{"compound": "RbIr4Sb12", "space_group": "Im-3", "system": "(110) surface", "method": "r2SCAN", "surface formation energy [J/m^2]": 0.84}
{"compound": "AgAlSiO4", "space_group": "R3c", "method": "r2SCAN, for one domain at 0 K", "abs(d33) [pC/N]": 4.4}
{"compound": "Pd₂CaSi", "space_group": "No. 62", "method": "r2SCAN", "ρ_calc [g/cm³]": 6.61, "energy above the lowest-energy combination of other phases [meV atom⁻¹]": -27, "cohesive energy per atom [eV/atom]": 4.58, "electronic DOS g(EF) [per eV per atom]": 0.36}
{"compound": "ordered Mg₀.₅Hg₀.₅O", "space_group": "No. 166", "system": "(01-12) slab", "method": "r2SCAN", "surface formation energy [J/m^2]": 0.33}
{"compound": "double perovskite Ca₃TeO₆", "method": "r2SCAN", "enthalpy of formation [eV/atom]": -2.62}
{"compound": "RbIO₃", "space_group": "No. 160", "system": "(11-23) slab", "method": "r2SCAN+rVV10", "remark": "may be polar", "surface formation energy [J/m^2]": 0.53}
{"compound": "Pd8Te", "space_group": "I4/mmm", "method": "r2SCAN+rVV10, from the Fermi surface", "mean plasma frequency [eV]": 4.38}
{"compound": "SrMg2As2", "space_group": "P-3m1", "system": "(0001) surface", "method": "r2SCAN", "surface formation energy [J/m^2]": 0.71}
{"compound": "Al₂Sr₂O₅", "space_group": "No. 61", "method": "HSE06", "enthalpy of formation [eV/atom]": -3.07}
{"compound": "Sc8CN3", "space_group": "R-3m", "system": "(0001) surface", "method": "r2SCAN", "surface formation energy [J/m^2]": 1.44}
{"compound": "Al₃CuSb₂Se₂", "space_group": "No. 115", "method": "TASK", "calculated min. direct gap minus Eg (TASK mGGA) [eV]": 0.00}
{"compound": "TiHfSb", "space_group": "No. 62", "method": "r2SCAN", "maximum on-site magnetic moment [μB]": 0.56, "μ_0M_s [T]": 0.00, "Fermi-level spin polarization magnitude [%]": 0.00, "energy of the lowest non-ferromagnetic order relative to the ferromagnetic state [meV per magnetic atom]": -6}
{"compound": "Li3TbTe3", "space_group": "R-3", "system": "(11-26) surface", "method": "r2SCAN", "surface formation energy [J/m^2]": 0.35}
{"compound": "Y2Fe2Si2C", "space_group": "C2/m", "method": "r2SCAN", "calculated energy band gap [eV]": 0.00, "observed": "band gap = 0 eV (a metal, no gap)"}
{"compound": "BeTl₂GeTe₄", "space_group": "No. 121", "method": "HSE06 with spin-orbit coupling where it matters, at 300 K", "m*_DOS,e (HSE06) [m₀]": 1.01}
{"compound": "Hf₆N", "space_group": "No. 162", "method": "r2SCAN", "modulus of rigidity (G) [GPa]": 79, "modulus of elasticity [GPa]": 197}
{"compound": "GaNb₄C₃", "space_group": "No. 194", "method": "r2SCAN+rVV10", "hyperbolic window width ΔE [eV]": 0.00, "chroma C*": 2, "CIELAB L*": 81.4, "colour coordinate a*": 1, "b* value": 2, "minimum plasma frequency over polarization directions [eV]": 2.73}
{"compound": "NiSc", "space_group": "No. 221", "method": "r2SCAN", "intermediate-to-maximum principal plasma frequency ratio": 1, "fraction of incident solar radiation absorbed by a flat surface [%]": 41, "daylight transmittance at a film thickness of 10 nm [%]": 50, "localised surface plasmon Q factor (−ε1/ε2) for 250 nm light": 0.33, "R(250 nm) [%]": 52, "polarization-dependent reflectance difference (250 nm) [points]": 0}
{"compound": "Co₁₁Lu₃B₄", "space_group": "No. 191", "method": "r2SCAN", "enthalpy of formation [eV/atom]": -0.31}
{"compound": "Ta3GaN", "space_group": "Cmcm", "method": "r2SCAN", "net magnetic moment μ [μB per atom]": 0.00}
{"compound": "ScAsTe", "space_group": "No. 62", "method": "r2SCAN+D4", "modulus of rigidity (G) [GPa]": 50, "modulus of elasticity [GPa]": 123}
{"compound": "chalcopyrite CdGeP₂", "method": "HSE06+D3", "calculated minimum direct band gap [eV]": 1.95, "ρ_calc [g/cm³]": 4.74, "energy above the lowest-energy combination of other phases [meV atom⁻¹]": -30, "observed": "band gap = 1.72 eV (chalcopyrite, 298 K, direct), density = 4.48 g/cm³ (chalcopyrite)"}
{"compound": "ZnMg₂Te₃", "space_group": "No. 9", "method": "G0W0@r2SCAN (with r2SCAN's spin-orbit coupling added)", "smallest direct bandgap in single-shot GW (G₀W₀) with spin–orbit effects [eV]": 3.28, "calculated energy of the minimum direct gap above Eg in G₀W₀ with SO coupling [eV]": 0.00}
{"compound": "CuZn3InS5", "space_group": "C2221", "system": "(101) surface", "method": "r2SCAN", "surface formation energy [J/m^2]": 0.54}
{"compound": "CuAu-ordered In₀.₅Al₀.₅As", "space_group": "No. 115", "method": "r2SCAN", "ρ_calc [g/cm³]": 4.75, "energy above the lowest-energy combination of other phases [meV atom⁻¹]": 14, "cohesive energy per atom [eV/atom]": 3.43}
{"compound": "B-type Tb₂O₃", "method": "HSE06", "lattice thermal conductivity along the most conductive direction at room temperature from the Boltzmann transport equation with HSE06 [W/(m·K)]": 4.01, "HSE06 isotope effect P = κ_pure/κ_nat − 1 on the lattice thermal conductivity at room temperature [%]": 0}
{"compound": "AlMn₅", "space_group": "No. 65", "system": "(1 3 1) slab", "method": "r2SCAN", "surface formation energy [J/m^2]": 1.62}
{"compound": "Ru₃Co", "space_group": "No. 221", "method": "r2SCAN", "bulk modulus [GPa]": 286}
{"compound": "Ga2SbAs", "space_group": "I-42d", "system": "(110) surface", "method": "r2SCAN", "surface formation energy [J/m^2]": 0.62}
{"compound": "Hf₄CaN₆", "space_group": "No. 63", "method": "PBE0, of the electrons alone, at long wavelengths", "Δn": 0.227, "RI": 2.715}
{"compound": "Cs2P2S6", "space_group": "Immm", "method": "r2SCAN+rVV10", "V/N [Å³ per atom]": 29.4}
{"compound": "InAu₂Zr₂", "space_group": "No. 127", "method": "r2SCAN", "net magnetic moment μ [μB per atom]": 0.00}